First-principles data

Compound & Space group & Case & observed & Method & Remark & Result \\
\hline
ZrTa5Mo6 & Immm & (001) surface, 13.6 Å film & - & HSE03 & doubtful: it includes the strain energy of another functional's geometry & surface energy 2.9 J m-2 \\
SnGe3Si6 & Cm & neutral Si vacancy (site 5 of 6), 30-atom cell, from the pure elements & - & WC & doubtful: it includes the strain energy of another functional's geometry & defect formation enthalpy ΔH$_{f}$ 1.8 eV \\
SrCaMg2Co2Ga4 & P4/mmm & - & - & DFT (PBEsol) & - & calculated bandgap energy 0.0 eV \\
NbTaGe (001) surface & Pnma & film 12.7 angstroms in thickness & - & HSE03 & - & density of states N(E) averaged over approximately E$_{F}$ ± 0.2 eV 0.477 states/eV per atom \\
ZnPt$_{2}$Y & P4/mmm & neutral platinum-on-yttrium antisite, supercell size: 32 atoms & - & r2SCAN+SOC & - & density of states N(E) averaged over approximately E$_{F}$ ± 0.4 eV 0.298 states/eV per atom \\
CuGeO3 & C2/m & sheet, 1 layer & - & r2SCAN+D3(BJ) & not the ground state & magnetization M 0.2 μB/atom \\
AgNiZr$_{4}$ & P4/mcc & - & - & EAM (force field) & - & G$_{VRH}$ 21.13 GPa; polycrystalline Young's modulus (Hill) 59.50 GPa; c$_{11}$ 122.1 GPa; c$_{12}$ 113.9 GPa; c$_{13}$ 86.06 GPa; c$_{33}$ 149.5 GPa \\
GaAlPAs & I-4m2 & - & - & DFT-LDA & - & density of states N(E) averaged over approximately E$_{F}$ ± 0.4 eV 0.442 states/eV per atom \\
Cr$_{3}$Ta$_{4}$C$_{7}$ & R3 & fluorine at the carbon position (site 3 of 3), 7.14% F substitution & - & PBEsol+DMFT & - & largest long-lived d-shell local moment in the paramagnetic state 1.685 μB; largest equal-time local magnetic moment of any d shell 2.439 μB \\
rhombohedral Al4C3 & R-3m & Na substituting for Al (1-fold site), 2.78% Na & undoped Al4C3 (R-3m): band gap = 2.3 eV (single crystal, optical absorption) & r2SCANh & - & calculated widest band gap in the vicinity of the Fermi level 1.473 eV; calculated energy of the lowest unoccupied state relative to the highest occupied state 0.000 eV; largest local magnetic moment (spin contribution) 0.390 μB \\
Bi2Te3-type indium sesquitelluride & R-3m & germanium at the indium position, 1 of 14 replaced & - & HSE06+D3(BJ) & doubtful: it includes the strain energy of another functional's geometry & energy of substitution 0.6 eV \\
Al$_{2}$ScYN$_{4}$ & P2/m & tin at the scandium position, 1 of 4 replaced & - & DFT (PBEsol) & - & energy of substitution 5.2 eV \\